Simulation summary

Experiment gives unstrained HfO2 (phase not stated) a band gap of 5.8 eV (approximate value). At the r²SCAN+rVV10 level, HfO2 (space group Pca21) (+2.4% shear strain between [100] and [010]) shows a calculated VBM–CBM gap of 4.87 eV. At the r²SCAN+D3(BJ) level, ordered IrPTe0.75S0.25 (space group R3) ((0001) plane strained biaxially by +1.5%) shows a calculated VBM–CBM gap of 1.21 eV. According to r²SCANh, Zn3Hg2CdS6 (space group P3m1) has a calculated VBM–CBM gap of 1.26 eV. At the HSE06+D3(BJ) level, Te4SbAs3I4 (space group Cm) shows a calculated VBM–CBM gap of 1.16 eV. According to M11, Au3As (space group Pm-3m) has a calculated VBM–CBM gap of 5.68 eV. At the BEEF-vdW level, K2AlInTe4 (space group I-42m) shows a calculated VBM–CBM gap of 1.32 eV. At the HSE06 level, Ga2SSeTe (space group Cm) shows a calculated VBM–CBM gap of 1.50 eV. According to MGGAC, MgTiF6 (space group Fm-3m) has a calculated VBM–CBM gap of 5.44 eV. At the HSE06 level, BiHgAs (space group R3m) (lattice parameters set to HgSbAs values) shows a calculated VBM–CBM gap of 0.00 eV. According to HSE06, ordered AlP0.5As0.5 (space group Pmc21) has a calculated VBM–CBM gap of 2.39 eV. At the LDA+SOC level, InAg2Hf (space group Fm-3m) shows a calculated VBM–CBM gap of 0.00 eV. At the HSE06 level, RbPtF6 (space group R-3m) shows a calculated VBM–CBM gap of 0.00 eV. At the HSE06 level, NiPd2Ta (space group P4/mmm) ((001) plane strained biaxially by -1.2%) shows a calculated VBM–CBM gap of 0.00 eV. At the optPBE-vdW level, ZnGe (space group Cm) shows a calculated VBM–CBM gap of 0.00 eV. When unstrained Rh (Fm-3m) is measured, the band gap is 0 eV (a metal, no gap). According to r²SCAN+SOC, Rh (space group P63/mmc) (+2% biaxial strain parallel to (0001), zero out-of-plane strain) has a calculated VBM–CBM gap of 0.00 eV. At the HSE06 level, Cu2SnS3 (space group Cc) (+1% uniaxial strain along [001], other dimensions held) shows a calculated VBM–CBM gap of 0.53 eV. According to HSE06, Zn3AuSc3Si2 (space group P-62m) has a calculated VBM–CBM gap of 0.00 eV. At the HISS level, AgSr4As (space group P2/m) shows a calculated VBM–CBM gap of 0.00 eV. At the r²SCAN+D4 level, Al3Au4 (space group I4/mmm) (+3.6% [110]/[001] shear strain) shows a calculated VBM–CBM gap of 0.00 eV. In experiments on InP0.6As0.4 (alloy, F-43m), the band gap is 0.93 eV (film, 4 K, photoluminescence). According to HSE06, ordered InP0.6As0.4 (space group C2) has a calculated VBM–CBM gap of 0.96 eV. According to HSE06, CuCdPbMgTe4 (space group P2/m) has a calculated VBM–CBM gap of 0.00 eV. According to PBEsol, ordered MgS0.2Se0.8 (space group Immm) (+3.6% [010] uniaxial strain, lateral dimensions fixed) has a calculated VBM–CBM gap of 1.70 eV. At the MS0 level, NbWCSi (space group Pmm2) shows a calculated VBM–CBM gap of 0.00 eV. At the DD-RSH-CAM level, BCl (space group P42/nmc) (external pressure of 0.5 GPa) shows a calculated VBM–CBM gap of 5.95 eV.